r²SCAN predicts that Ga3As2N5 [I-4m2] has an electronic DOS in a window of about ±0.2 eV centered on the Fermi energy of 0.307 states/eV per atom. MACE-MPA-0 (machine-learned potential) gives InAlAsBi [P3m1] a cell volume per atom of 31 Å³ per atom. GGA-PBEsol gives InPd2Sb [Pmn21] an electronic DOS in a window of about ±0.2 eV centered on the Fermi energy of 0.270 states/eV per atom. HSEsol gives AgCl8CuSc2 [P-4] a calculated VBM–CBM gap of 3.9 eV. GGA-PBE gives Ti2WMoAl12 [I4/mmm] (at 3 GPa) an electronic DOS in a window of about ±0.4 eV centered on the Fermi energy of 0.327 states/eV per atom. GGA-PBEsol predicts that CdZnO2 [P3m1] (+1.5% biaxial strain in the (0001) plane) has a total energy per atom referenced to zero strain of 2.363 meV per atom and a mean in-plane stress (negative in compression) of 1.908 GPa. Experiment gives BiOBr (layered BiOBr, P4/nmm) a refractive index of 2.2 (nanostructure, at 1550 nm, in the basal plane, spectral ellipsometry). PBE+D3(BJ) gives matlockite-type bismuthyl bromide (+0.8% biaxial strain in the (001) plane) a lowest optical phonon frequency at Γ (imaginary shown as negative) of 59.14 1/cm, an average high-frequency dielectric constant of 6.829, a directionally averaged long-wavelength refractive index of 2.613 and a double refraction (ne − no) of -0.378. mBJ predicts that sinoite (disilicon dinitride oxide) (+2.4% biaxial strain in the (010) plane) has a hole effective mass mh* harmonically averaged over directions of 2.342 m_e. Experiment gives SrTiO3 (Pm-3m) a formation enthalpy of -1672.4 kJ/mol (298 K). RPBE gives cubic strontium titanium oxide [Pm-3m] (remark: doubtful: it includes the strain energy of another functional's geometry) a formation energy from the elements of -3.1 eV/atom. GGA-PBEsol predicts that B2 PtTi [Pm-3m] has a formation energy from the elements of -0.8 eV/atom. GGA-PBE predicts that HfMoO5 [Pm] (-4.5% uniaxial strain along [100]) has an a-axis length of 3.786 Å, a lattice parameter b of 3.810 Å, a unit cell dimension c of 6.711 Å, a calculated density of 6.140 g cm⁻³, a mean NN distance of 1.894 Å and a minimum first-shell coordination distance d_min of Mo of 1.763 Å. LDA gives Ga5AlP6 [P31m] (remark: doubtful) an electron effective mass m* of 0.28 m_e. GGA-PBEsol predicts that Ba3O7Sn2 [I4/mmm] has a cell volume per atom of 15 Å³ per atom. GGA-PBEsol gives B2CrFe [Pmc21] a cell volume per atom of 8 Å³ per atom. LDA gives HfSSe [R3m] (remark: doubtful: the gap is so narrow that the bands may be crossed or inverted) a calculated minimum vertical band gap of 0.850 eV. PBEsol+D3(BJ) gives lithium magnesium germanate (Li2MgGeO4) [C2/m] (remark: doubtful) a hole effective mass mh* harmonically averaged over directions of 1.185 m_e. GGA-PBE predicts that CoCu [P3m1] has an electronic DOS in a window of about ±0.2 eV centered on the Fermi energy of 0.720 states/eV per atom, a spin polarization ratio near the Fermi energy of -52.68 % and a largest single-site spin moment (m_max) of 1.690 Bohr magnetons. PET-OMat-S (machine-learned potential) gives CoW7 [Im-3m] a bulk modulus B of 274 GPa. GGA-PBEsol predicts that Ti3IrSi4 [Pm] has an electronic DOS in a window of about ±0.2 eV centered on the Fermi energy of 0.559 states/eV per atom. r²SCAN gives an isolated sheet of SSeTi (on the lattice of SnSSe) (remark: doubtful) an electron affinity (EA) of 5.5 eV. In the lab, MgSiN2 (Pna21) shows a smallest direct gap of 6.35 eV (film, optical transmittance). GGA-PBE gives magnesium silicon nitride (MgSiN2) [R3m] (on the lattice of MgGeN2) a calculated minimum vertical band gap of 0.912 eV. GGA-PBE gives TlRbPb2I6 [P4/mmm] an electron effective mass m* of 0.15 m_e. GGA-PBEsol gives Si5Sn7 [P3m1] (at 1 GPa) an electronic DOS in a window of about ±0.4 eV centered on the Fermi energy of 0.202 states/eV per atom. GGA-PBEsol gives CMoNTi [R3m] a cell volume per atom of 10 Å³ per atom.